Simulation summary

compound; space group; system; theory; remark; volume [Å³ per atom]; measured
Ti2CrIr2NiAl2; P-4m2; -; r²SCAN; doubtful; 13.7; -
B2PAs; P3m1; -; GGA-PBEsol; -; 12.6; -
CsCl-type InPd; -; -; SCAN+rVV10; -; 17.1; -
kesterite Cu2CdGeSe4; I-4; -; PET-OMAD-S (machine-learned potential); -; 22.7; -
tetragonal CaGe4O4; I4_1/amd; -; HSE; -; 23.4; -
orthorhombic NbV15; Cmmm; -; GGA-PBEsol; -; 13.3; -
trigonal diboron triselenide; P3_121; -; MACE-MPA-0+D3(BJ) (machine-learned potential); -; 21.3; -
orthorhombic Ni4Ti3Ge4; Immm; +0.5% biaxial strain in the (001) plane; PET-OMat-S (machine-learned potential); -; 14.1; -
rhombohedral Y8Se3; R-3m; -; GGA-PBEsol; -; 27.6; -
ZrIn2Ga; I4/mmm; -; r²SCAN; -; 20.6; -
tetragonal Au3Lu2Y; P4/mmm; -; r²SCAN; -; 22.1; -
ε-Bi2O3; Pccn; +1% uniaxial strain along [100]; r²SCAN; -; 18.2; unstrained Bi2O3 (Pccn): volume = 17.62 Å³/atom (293 K, diffraction)
hexagonal lutetium monotelluride; P-6m2; -; OFR2; -; 26.8; LuTe (Fm-3m): volume = 26.48 Å³/atom (diffraction)
monoclinic Al5BN5P; Cm; -; r²SCAN; -; 10.9; -
B20 RuGe; P213; -; CHGNet 0.3.0 (machine-learned potential); -; 14.5; -
Mg3HgZn2S6; P1; Cm order with 33% unlike pairs; PET-MAD-S 1.6 (machine-learned potential); -; 22.2; -
monoclinic AlCu2Ag; Pm; +1.2% uniaxial strain along [010]; EAM (force field); -; 14.7; -
trigonal SnAu2Ga2; P3m1; -; r²SCAN; -; 21.3; -
tetragonal NiMg7O8; P4/mmm; -; SevenNet-l3i5 (machine-learned potential); -; 9.6; -
SeO3; P6322; -; WC; -; 9.4; SeO3 (P-421c): volume = 15.32 Å³/atom (diffraction)
cubic uranium trisilicide; Pm-3m; -; r²SCAN; -; 16.1; volume = 16.36 Å³/atom (diffraction)
orthorhombic Al8Ni2Rh4PtIr; Imm2; -3% uniaxial strain along [001]; GGA-PBEsol; -; 13.2; -
tetragonal AgCo2Hf2; P4/mbm; -; GGA-PBEsol; -; 15.5; -
tetragonal PdCsC2N2Br; I4/mmm; at 4 GPa; GGA-PBEsol; -; 21.4; -
tetragonal Ir2ZrSi3; I4/mmm; -; r²SCAN; -; 16.1; -
rhombohedral Ni3Mn3Fe; R3m; +0.8% uniaxial strain along [0001]; PET-MAD-S 1.6 (machine-learned potential); -; 10.4; -
orthorhombic ordered Hf0.125Zr0.125Ti0.75N; Fmmm; -; GGA-PBEsol; -; 9.9; -
GaScIn2N4; I-4m2; -; PET-OMAD-S (machine-learned potential); -; 11.5; -
tetragonal NiPtCoFe3; P4mm; -; GGA-PBEsol; -; 11.9; -
orthorhombic Os4Sr2GeP3; Amm2; at 12 GPa; CHGNet 0.3.0 (machine-learned potential); -; 16.3; -
rhombohedral Sb4Te3; R-3m; -; HSE; -; 32.4; -
hexagonal Cr2ScB6; P6/mmm; -; r²SCAN+rVV10; -; 8.4; -